DFT results

Experimentally, unstrained ZnS (phase not stated) has a refractive index of 2.35 (visible to near-IR).
Q: What does HSE06+BSE give for 4H-ZnS (+2.4% uniaxial strain along [11-20])?
A: The n_BSE(589 nm) is 2.568.

Q: What does r2SCAN give for Sc8Te7S5 (space group #5)?
A: The formation energy per atom is -1.7 eV/atom.

Q: What does PBEsol give for Cs2NaAlBrF5 (space group I4mm) (remark: doubtful: the cell and its end members may not have kept one structure)?
A: The ΔE_mix vs. Fm-3m Cs2NaAlF6 and Fm-3m Cs2NaAlBr6 is 72.10 meV atom⁻¹.

Task: estimate the LDA result for L12 TiIr3 (space group Pm-3m) (remark: without LO-TO splitting).
Answer: highest-frequency Γ mode without LO–TO splitting 219 cm-1

Task: estimate the r2SCAN result for TiCo2Ni (space group Cmmm) (remark: doubtful).
Answer: magnetization M 0.5 μB per atom

Q: What does r2SCAN give for SrTiO3 (space group #11)?
A: The lowest zone-center optical phonon frequency (negative if imaginary) is 62.76 cm-1.

Task: estimate the r²SCAN+D3(BJ)-ATM result for InAl4Sb5 (space group I-4m2) (-2.4% biaxial strain in the (001) plane).
Answer: strain energy E_s 9.529 meV atom⁻¹ and mean biaxial stress (tension positive) -2.168 GPa

When PtTe2 (P-3m1) is measured, a = 4, c = 5.19 Å (hexagonal) and the density is 10.16 g/cm³ (moncheite).
Task: estimate the r2SCAN result for 1T-PtTe2.
Answer: lattice parameter a 4.046 Å, lattice constant c 5.517 Å, density 9.559 g/cm3, average distance from each atom to its closest neighbor 2.706 Å, shortest Pt–neighbor distance in the first coordination shell 2.706 Å and maximum first-shell bond length around platinum 2.706 Å

Q: What does r2SCAN give for BaMgCu (space group #129) (on the lattice of BaMgAu)?
A: The average distance from each atom to its closest neighbor is 2.987 Å and the avg. NN distance at the Cu site (4 neighbors) is 2.760 Å.

Q: What does PBEsol give for Ge4Sn2S4TeSe (space group #8) (-1% biaxial strain in the (001) plane)?
A: The maximum first-shell bond length around germanium is 2.923 Å and the strain along the (001) plane normal is 0.375 %.

Q: What does LDA give for RbBaCO3F (space group #187)?
A: The electron band mass is 0.56 m_e.

Q: What does PET-OMAD-S+D3(BJ) (machine-learned potential) give for Ga3TeSe2 (space group #8) (-1% biaxial strain in the (001) plane)?
A: The strain energy E_s is 1.215 meV atom⁻¹ and the mean biaxial stress (tension positive) is -0.812 GPa.

Task: estimate the DD-r²SCANH+SOC result for K6O2Te (space group #162).
Answer: calculated band-gap energy 3.4 eV

Q: What does MACE-MPA-0 (machine-learned potential) give for BaCuSn (space group P63/mmc)?
A: The formation energy per atom is -0.4 eV/atom.

Q: What does r²SCAN+SOC give for SrPdAuAg (space group #119) (on the lattice of CaPdAuAg)?
A: The average DOS within approximately ±0.2 eV of the Fermi level is 0.228 states/eV per atom and the mean magnitude of the group velocity on the Fermi surface is 8.745 10⁵ m/s.

Q: What does PBEsol give for NaAg2BiBr4Cl2 (space group P1)?
A: The atomic volume is 28 Å^3/atom.

As measured, PdAu (alloy, Fm-3m) has a resistivity of 23.53 μΩ cm (293 K, recommended value from a critical evaluation of measurements).
Task: estimate the PBEsol result for PdAu (space group #166).
Answer: electron-phonon resistivity at 300 K 4 μΩ cm

Task: estimate the HSE06 result for PbCdSSe (space group #186).
Answer: atomic volume 32 Å^3/atom

Task: estimate the r2SCAN result for Na2NiBr5 (space group #107) (remark: doubtful: it relaxed to a cell whose proportions differ from the given one's by over 8%).
Answer: atomic volume 31 Å^3/atom

Q: What does SOGGA give for ZrNi2Zn3 (space group #191)?
A: The average DOS within approximately ±0.2 eV of the Fermi level is 0.692 states/eV per atom, the isotropically averaged Drude plasma energy is 4.396 eV, the ħω_p,ab is 3.756 eV, the unscreened plasma frequency along c is 5.454 eV, the product of resistivity and electron mean free path, averaged over directions is 10.84 10⁻¹⁶ Ω m² and the in-plane ρλ product is 13.17 10⁻¹⁶ Ω m².

Q: What does HSE06 give for Ge2N2S (space group #139) (remark: doubtful)?
A: The calculated lowest direct band-gap energy E_dir is 0.591 eV.

Q: What does PBEsol give for V3Zn (space group #123)?
A: The atomic volume is 13 Å^3/atom.

Task: estimate the PBEsol result for LaAuAl (space group #189).
Answer: lowest zone-center optical phonon frequency (negative if imaginary) 56.89 cm-1, phonon-limited in-plane resistivity ρ_ab at 300 K 85.28 μΩ cm, phonon resistivity ρ_ph parallel to c at T = 300 K 44.62 μΩ cm, electron-phonon interaction constant lambda 0.410 and electronic mean free path at T = 300 K 5.878 nm

Task: estimate the PBEsol result for Lu4HfZrN6 (space group C2/m).
Answer: formation energy per atom -2.0 eV/atom

Q: What does mBEEF give for MgCoSb (space group F-43m)?
A: The formation energy per atom is -0.2 eV/atom.

Q: What does r2SCAN give for TlGa3Al2P6 (space group #156)?
A: The atomic volume is 21 Å^3/atom.

Task: estimate the WC result for ScPt2Cd (space group Fmmm).
Answer: average DOS within approximately ±0.4 eV of the Fermi level 0.364 states/eV per atom

Q: What does optB86b-vdW give for Zr3Ru (space group Immm)?
A: The formation energy per atom is -0.3 eV/atom.

Q: What does PBEsol give for CdZrAg (space group #194)?
A: The lowest zone-center optical phonon frequency (negative if imaginary) is 48.51 cm-1, the phonon-limited in-plane resistivity ρ_ab at 300 K is 89.11 μΩ cm, the phonon resistivity ρ_ph parallel to c at T = 300 K is 12.64 μΩ cm, the electron-phonon interaction constant lambda is 0.431 and the electronic mean free path at T = 300 K is 5.513 nm.

Task: estimate the r²SCAN+SOC result for MgNi2In (space group P4/mmm).
Answer: average DOS within approximately ±0.2 eV of the Fermi level 0.593 states/eV per atom and mean magnitude of the group velocity on the Fermi surface 4.887 10⁵ m/s

Task: estimate the PBEsol result for Na2SnGeCl6 (space group #146) (-1% uniaxial strain along [1-100]).
Answer: atomic volume 28 Å^3/atom

Experimentally, PbHfO3 (perovskite, Pbam) has a band gap of 3.4 eV (optical measurement).
Q: What does LDA (VWN) give for PbHfO3 (space group #160)?
A: The calculated band-gap energy is 3.0 eV.